Simulation summary

formula; symmetry; system; functional; remark; magnetic moment [μB/atom]; measured
Mo₂PtReS₈; P6̄m2; -; r2SCAN+D3(BJ); -; 0.05; -
AlFeO₄; P2₁/c; with the lattice vectors of RuAlO₄; LDA; -; 0.50; -
TiN; Pm3̄m; -; LDA; -; 0.00; -
RuCo₃Mo₄W₂; Amm2; -; r2SCAN+rVV10; -; 0.47; -
CoNbTi₄; P4/mmm; +6.75% [001]/[100] shear strain; PBEsol; -; 0.03; -
SnMnF₆; Fm3̄m; -; AM05; not the ground state; 0.62; -
HfCo3; Pm-3m; -; r2SCAN+SOC; -; 0.70; HfCo3 (C15, Fd-3m): saturation moment per atom 0.09 μB
IrPt2Fe; Pmmm; -; LDA; not the ground state; 0.73; -
ZnCoMn₂; P4mm; -; PBEsol+SOC; -; 1.68; -
GaCoMn₂; P4mm; with the lattice vectors of Mn₂CoAl; LDA; -; 1.63; unstrained GaCoMn2 (F-43m): saturation moment per atom 0.5125 μB (polycrystal, 5 K, SQUID VSM magnetisation)
L21 AlCo₂Ta; -; -; WC; -; 0.49; saturation moment per atom 0.375 μB (L2_1)
full-Heusler MnCo₂Sb; -; at p = 1.5 GPa; PBEsol; -; 1.46; -
TaNiCo3Cu; R3m; -; r2SCAN+rVV10; -; 0.72; -
Ir₄Mn; I4/m; -; AM05; not the ground state; 0.57; -
W₃Ti₂C₂N₃; P3m1; -; r2SCAN; -; 0.14; -
Co₃RuY₂; R3̄m; with the lattice vectors of Sc₂RuCo₃; LDA; -; 0.00; -
CrHf₂N; Immm; with the lattice vectors of Hf₂TiN; PBEsol+SOC; -; 0.45; -
LuCo4Au; F-43m; -; r2SCAN; -; 1.07; -
LuSc3Ti2Co6; Cm; -; r2SCAN; doubtful; 0.23; -
Fe₃Co₂; C2/m; +2.4% biaxial strain parallel to (001); r2SCAN; -; 2.42; -
GaIr₃YGd; R3m; -; r2SCAN+SOC; -; 1.18; -
CoMo3; Immm; -0.5% uniaxial strain along [001]; r2SCAN; -; 0.53; -
NiSr₂BaO₄; C2/c; at p = 2.5 GPa; optB88-vdW; -; 0.25; -
GaFe₅; Cmmm; -1.6% biaxial strain parallel to (001); HSE06; -; 2.36; -
L10 PtCo; P4/mmm; -; LDA (VWN); -; 1.10; net moment 1.2 μB/atom
NiGa2S4; C2/m; -4.5% uniaxial strain along [010], other dimensions held; PBE0; -; 0.00; -
MnBeZn2O4; I-42m; -2.4% uniaxial strain along [110]; MS1; -; 0.62; -
MnRuP4; P2/m; -; TM; -; 0.17; -
Ni₂RhTi; P4/mmm; -; PBEsol; -; 0.08; -
Mg₂Ti₃; R3̄m; -; r2SCAN; -; 0.45; -
ordered Mo₀.₂₅W₀.₇₅O₂; Pm3̄m; -; HSE06; -; 0.67; -
MnCN2; P-6m2; on the lattice of FeCN2; optPBE-vdW; -; 0.00; -